First-principles data

DFT (LDA) run on Be4SO3 [Amm2], biaxial ε∥ = -1%, (001) plane finished: calculated band gap = 2.76 eV
GLLB-SC run on ordered Ga0.25Al0.75N [Amm2], biaxial ε∥ = -1%, (001) plane finished: calculated smallest direct gap = 5.328 eV [experiment: Ga0.25Al0.75N (alloy, P63mc): band gap 5.2 eV (film, doped, 295 K, photoluminescence)]
hybrid DFT (HSE06) run on cesium tin phosphide Cs2SnP2 [Ibam] finished: volume = 37.8 Å³/atom
DFT-PBEsol run on wurtzite ZnSe [P63mc], biaxial ε∥ = +2%, (11-20) plane finished: volume = 23.0 Å³/atom [experiment: unstrained ZnSe (P63mc): volume 22.39 Å³/atom (diffraction)]
hybrid DFT (HSE06) run on Sn4F4I3Br [Cm] finished: calculated smallest direct gap = 2.731 eV
r2SCAN+rVV10 run on intermetallic Ni3Zn [Pm-3m], constrained to the Ni3Al lattice finished: density of states within about 0.2 eV of the Fermi level = 0.679 states/eV per atom, mean Fermi velocity = 3.399 10⁵ m/s, spin polarisation near the Fermi level = -58.51 %, largest spin moment on one atom = 0.503 μB
DFT (LDA) run on indium gallium telluride InGa2Te2 [R3m] finished: lowest optical phonon at the zone centre (negative if imaginary) = 66.66 cm⁻¹
DFT (LDA) run on SrBaPCl [R3m] finished: volume = 30.0 Å³/atom
hybrid DFT (HSE06) run on Y2GeC [R-3m], constrained to the Y2SnC lattice finished: density of states within about 0.2 eV of the Fermi level = 0.202 states/eV per atom, mean Fermi velocity = 8.343 10⁵ m/s
DFT-PBEsol run on RhPdCuAl [F-43m], +2% biaxial strain in the (111) plane finished: lowest optical phonon at the zone centre (negative if imaginary) = 161.5 cm⁻¹
DFT (r2SCAN) run on rubidium beryllium oxide Rb2BeO2 [I4/mmm] finished: hole mass (harmonic mean over directions) = 2.309 m_e
DFT (r2SCAN) run on Pb2Sb2O4BrCl [Amm2] finished: formation energy = -1.42 eV/atom
DFT-PBEsol run on ZnCdSeTe [I212121], 8 GPa finished: volume = 24.7 Å³/atom
DFT-PBEsol run on intermetallic Nb2Pt [P4/nmm] finished: volume = 16.8 Å³/atom
DFT (r2SCAN) run on yttrium scandium tungsten oxide YSc5WO12 [P1], biaxial ε∥ = +1%, (001) plane finished: lattice constant a = 6.120 Å, lattice constant b = 6.216 Å, lattice constant c = 6.167 Å, density = 5.093 g/cm³, mean distance to the nearest neighbour = 2.012 Å, shortest distance from O to its first shell of neighbours = 1.906 Å
GFN1-xTB (tight binding) run on Ge3Si5 [R3m], +1.6% uniaxial strain along [0001] (remark: without LO-TO splitting) finished: highest zone-center phonon = 438 cm-1